Q: What does r2SCAN meta-GGA give for Hf₂B₃ in #63?
A: The enthalpy of formation is -0.96 eV per atom.

Q: What does r2SCAN meta-GGA give for a (101̄0)-oriented surface of Sc₂Rh₃Zn in #164?
A: The electron work function is 3.62 eV.

Q: What does r2SCAN meta-GGA give for Sc6SeS5 in C2/m?
A: The bulk modulus B_0 is 102 GPa.

Task: estimate the r2SCAN meta-GGA result for Ga₂SiTe in #122.
Answer: λ (r2SCAN, 0.1 holes/atom) 0.39, Allen–Dynes log-average phonon frequency (0.1 holes/atom, r2SCAN) 14.8 meV, superconducting T_c from an anisotropic r2SCAN calculation at a hole concentration of 0.1 per atom 0.4 K and r2SCAN-calculated critical temperature for superconductivity at a hole doping level of 0.1 per atom 0.4 K

Task: estimate the G0W0 with spin-orbit coupling result for AgCd₂AlSe₄ in #121.
Answer: computed band gap E_g 2.01 eV

Task: estimate the an optimally tuned hybrid (PBE-based) result for Ca3PbS4 in Pmmm.
Answer: optimally tuned α_SR 29.1 % and quadratic spread of the Wannier function used to tune the functional 3.75 Å²

Task: estimate the the Boltzmann equation for a metal (on r²SCAN's electron-phonon coupling, with PBEsol's spin-orbit correction) result for Sc₃SbTe₂ in #166 (spin-orbit: if heavy).
Answer: ρ_ph(300 K) 31.37 μΩ-cm, ρ_ph(300 K) along the best-conducting direction (r2SCAN, SOC-corrected where applicable) 27.88 μΩ-cm, maximum-to-minimum directional resistivity ratio from r2SCAN with any spin-orbit coupling correction 1.20, r2SCAN electron mean free path at room temperature, including any spin-orbit correction 7.3 nm, electron transport relaxation time τ_tr at room temperature (Drude model, r2SCAN, incl. any SOC correction) 15.6 fs and r2SCAN resistivity of a square wire of width 8 nm at room temperature, including any spin-orbit correction 48.0 μΩ-cm

Task: estimate the phonons alone in r²SCAN, at 300 K result for Mg16CdAl12 in I-43m.
Answer: r2SCAN electron mean free path at room temperature, including any spin-orbit correction 12.4 nm and ρ_ph(300 K) 16.01 μΩ-cm

Task: estimate the Boltzmann equation in the hybrid HSE06, with O's mass set to 1 result for MgO (magnesia) (temperature: 300, mass of: O, mass: 1.0).
Answer: average κ_L at room temperature (HSE06 BTE, one element's mass modified) 92.92 W/m·K, maximum directional κ_lat at room temperature from the phonon BTE with HSE06 force constants and an artificial mass for one element 92.92 W/m·K, smallest principal value of the HSE06 BTE lattice thermal conductivity tensor at room temperature with the mass of one element artificially altered 92.92 W/m·K, phonon thermal conductivity anisotropy (highest/lowest direction) at room temperature from the Boltzmann equation in HSE06, with mass substitution on one element 1.00, mean lattice thermal conductivity κ_l at room temperature from HSE06 Boltzmann transport, with all elements monoisotopic and one assigned a different mass 168.83 W/m·K and mean relative phonon linewidth at room temperature (BTE, HSE06, one element's mass changed) 0.30 %

Q: What does Ziman's formula (on r²SCAN's electron-phonon coupling, with PBEsol's spin-orbit correction) give for YHfZr₂N₄ in #160?
A: The temperature coefficient of resistivity (TCR) due to electron-phonon scattering at room temperature is 0.431 % per K.

Task: estimate the r²SCAN with independent particles and HSE06's gap, where absorption reaches 1 per μm result for Y₃InSe₆ in #36 (remark: by direct transitions alone, 0.34 eV above the indirect gap).
Answer: optical absorption edge taken at α = 1 μm⁻¹ 2.65 eV

Task: estimate the r²SCANh result for YAB (yttrium aluminum borate) in #155.
Answer: enthalpy of formation -3.11 eV per atom

Task: estimate the r²SCAN0 result for cubic double perovskite strontium aluminum niobate.
Answer: average volume per atom 11.6 Å3/atom

Q: What does r2SCAN meta-GGA give for YWN₂ in #62?
A: The calculated density is 10.43 g/cm3, the E_hull (compound itself excluded from the hull) is -2 meV per atom, the cohesive energy is 6.67 eV per atom and the N(E_F) is 0.06 per eV per atom.

Q: What does r2SCAN meta-GGA give for PrRuAl₄ in #51?
A: The calculated density is 5.12 g/cm3, the E_hull (compound itself excluded from the hull) is 46 meV per atom and the N(E_F) is 0.35 per eV per atom.

Task: estimate the r²SCAN+rVV10 result for CsGaSe3 in P21/c.
Answer: average volume per atom 31.7 Å3/atom
Experiment gives it a volume of 32.34 Å³/atom (diffraction).

Task: estimate the an independent-particle absorption spectrum (r²SCAN, shifted to HSE06's gap) result for YSc₃O₆ in #11.
Answer: computed absorption onset relative to the band gap 0.76 eV

Q: What does r2SCAN meta-GGA give for BaSeF in #64?
A: The bulk modulus B_0 is 48 GPa.

Q: What does r2SCAN meta-GGA give for a (211)-oriented surface of cubic cadmium(II) selenide in #216?
A: The surface energy is 0.50 J/m2.

Q: What does r2SCAN meta-GGA give for HoAgGa in #12?
A: The average volume per atom is 20.6 Å3/atom.

Q: What does r²SCAN with the coupling to phonons give for B1 yttrium monoselenide?
A: The r2SCAN Sommerfeld coefficient is 4.60 mJ/(mol K²).

Q: What does DD-r²SCANH with spin-orbit coupling give for wurtzite ZnTe in P63mc?
A: The computed band gap E_g is 2.34 eV.
Experimentally, ZnTe (P63mc) has a band gap of 2.3 eV (nanostructure, micro-photoluminescence of single nanowires at room temperature).

Q: What does r2SCAN meta-GGA give for TiSn4O10 in P-421m (temperature: 300)?
A: The lattice thermal conductivity along the most conductive direction at room temperature (BTE, r2SCAN) is 6.89 W/m·K, the directionally averaged lattice thermal conductivity κ_l at room temperature for a monoisotopic composition (Peierls–Boltzmann equation, r2SCAN) is 6.28 W/m·K, the Γ_4ph/Γ_total of heat-carrying phonons at room temperature (r2SCAN, BTE) is 15.3 %, the r2SCAN BTE mean free path Λ_50 at 50% thermal conductivity accumulation at room temperature is 16.5 nm, the r2SCAN phonon thermal conductivity in the a direction at room temperature from Boltzmann transport theory is 6.89 W/m·K and the b-axis κ_l at room temperature obtained by solving the BTE with the r²SCAN functional is 6.89 W/m·K.

Q: What does r²SCAN with the gap of HSE06, with independent particles give for BiCoTeO₆ in #163?
A: The extinction coefficient κ of the film at a wavelength of 365 nm is 0.05 and the refractive index n of the film at 365 nm is 2.56.